DFT-PBE gives TiAg (space group Pm-3m) a ΔEf of 0.1 eV/atom. In the lab, TiAg (P4/nmm) shows a formation enthalpy of -3.199 kJ/mol (powder, direct synthesis calorimetry).
MACE-MPA-0 (machine-learned potential) predicts that ZrSiC2 (space group R3m) has a ΔEf of 0.1 eV/atom.
DFT-r2SCAN predicts that K5AgS3 (space group P-62m) (remark: doubtful: it includes the strain energy of another functional's geometry) has a ΔEf of -1.0 eV/atom.
DFT-PBEsol gives Na4Au2CSe (space group Amm2) a ΔEf of -0.1 eV/atom.
DFT-PBEsol predicts that Pb2SnTiO6 (space group Pmm2) has a ΔEf of -1.9 eV/atom.
DFT-r2SCAN gives Ga2InN3 (space group P63mc) (remark: doubtful: it includes the strain energy of another functional's geometry) a ΔEf of -0.4 eV/atom.
MACE-MPA-0+D3(BJ) (machine-learned potential) gives HfZrO4 (space group C2/m) a ΔEf of -3.6 eV/atom.
PBE+D3 gives Na2H (space group P-3m1) a ΔEf of -0.1 eV/atom.
DFT-PBE gives TaAl5 (space group P6322) a ΔEf of -0.2 eV/atom.
rev-vdW-DF2 gives Hf4Se3S5 (space group Cm) (Cm order with 58% unlike pairs) (remark: doubtful: it includes the strain energy of another functional's geometry) a ΔEf of -1.7 eV/atom.
DFT-PBEsol predicts that TaNb4N5 (space group Amm2) has a ΔEf of -1.4 eV/atom.
SevenNet-l3i5 (machine-learned potential) predicts that CaNi2Si (space group P63/mmc) has a ΔEf of -0.6 eV/atom.
PET-MAD-S 1.6 (machine-learned potential) gives In2Ga5As7 (space group Cm) (Cm order with 38% unlike pairs) a ΔEf of -0.4 eV/atom.
PET-OMat-S (machine-learned potential) predicts that TaNbCrC3 (space group Imm2) has a ΔEf of -0.3 eV/atom.
DFT-PBEsol predicts that VCo2Sn (space group Fm-3m) has a ΔEf of -0.1 eV/atom.
DFT (LDA) predicts that Cs2TaNbO6 (space group P4/mmm) has a ΔEf of -2.7 eV/atom.
SevenNet-0 (machine-learned potential) predicts that ZrHf3O8 (space group P2/m) has a ΔEf of -3.5 eV/atom.
DFT-r2SCAN gives a 2D sheet of GeSSe (remark: doubtful: it includes the strain energy of another functional's geometry) a ΔEf of -0.2 eV/atom.
DFT-PBEsol predicts that Zn3Se2Te (space group P3m1) has a ΔEf of -0.5 eV/atom.
SevenNet-l3i5 (machine-learned potential) gives SrAg4As2 (space group R-3m) a ΔEf of -0.3 eV/atom.
DFT-PBEsol predicts that KAlHf2O6 (space group Amm2) (remark: doubtful) has a ΔEf of -2.9 eV/atom.
DFT-r2SCAN predicts that PtCu2NiSi4 (space group Pm) has a ΔEf of -0.2 eV/atom.
DFT-PBEsol gives PdCoNi6 (space group P4/mmm) a ΔEf of 0.0 eV/atom.
PET-OMAD-S (machine-learned potential) predicts that Al2B2N3Sb (space group Amm2) has a ΔEf of -0.2 eV/atom.
DFT-PBEsol predicts that Sr2RuNbO6 (space group P4/mcc) has a ΔEf of -2.5 eV/atom.
DFT-PBEsol gives Cu2Fe2AsSb (space group P4mm) (remark: doubtful: it includes the strain energy of another functional's geometry) a ΔEf of 0.0 eV/atom.
DFT-r2SCAN predicts that InAlN2 (space group P3m1) has a ΔEf of -0.7 eV/atom.
DFT-PBE predicts that Ti4CrBi2 (space group I4/mcm) has a ΔEf of -0.2 eV/atom.
DFT-PBEsol predicts that Ni4HCl (space group P2/m) (remark: doubtful: it includes the strain energy of another functional's geometry) has a ΔEf of 0.2 eV/atom.
DFT-PBEsol predicts that Cs3NbAl2Si3 (space group P-62m) (remark: doubtful: it includes the strain energy of another functional's geometry) has a ΔEf of 0.3 eV/atom.
revTPSS predicts that AgAu4In (space group P-6m2) (remark: doubtful: it includes the strain energy of another functional's geometry) has a ΔEf of -0.1 eV/atom.
DFT-PBE gives NiPt (space group P-6m2) a ΔEf of 0.0 eV/atom. Measurements on NiPt (P4/mmm) find a formation enthalpy of -19 kJ/mol (298 K, calorimetry).